compound & space group & system & method & formation energy from the elements [eV/atom] & experiment \\
\hline
Ta5GaGe2 & I4/mcm & - & DFT-r2SCAN & -0.40 & - \\
Cu5Si (pentacopper silicide) & P-62m & - & DFT-r2SCAN & -0.05 & - \\
Zr4IrCu & I422 & - & DFT-r2SCAN & -0.43 & - \\
Sr3MgGeN4 & Pnna & - & DFT-r2SCAN & -0.85 & - \\
Y2Rh & I4/mcm & - & DFT-r2SCAN & -0.61 & - \\
BaMg(CO3)2 & R-3c & - & DFT-r2SCAN & -2.33 & formation enthalpy -2351 kJ/mol, or -2.437 eV/atom (298.15 K, temperature dependence of the solubility product) \\
Sc2WC2 & C2/c & - & DFT-PBEsol & -0.54 & - \\
Na3Ni2SbO6 & C2/m & - & r2SCAN+U & -1.73 & - \\
Na2PdS2 & Cmc21 & - & r2SCAN+rVV10 & -1.00 & - \\
Zr3NbN4 & Pm-3m & - & DFT-r2SCAN & -1.72 & - \\
1:2 ordered perovskite barium magnesium niobate & - & - & DFT-r2SCAN & -3.23 & - \\
Sc5Te4 & I4/m & no spin & r2SCAN+rVV10 & -1.15 & - \\
EuOI & P4/nmm & - & r2SCAN+rVV10 & -2.54 & - \\
Pt2Te3 & R-3m & - & r2SCAN+rVV10 & -0.41 & - \\
YAu3Ga & Pnma & - & DFT-r2SCAN & -0.63 & - \\
Sr16CdCo7Te8O48 & P-1 & - & r2SCAN+U & -2.24 & - \\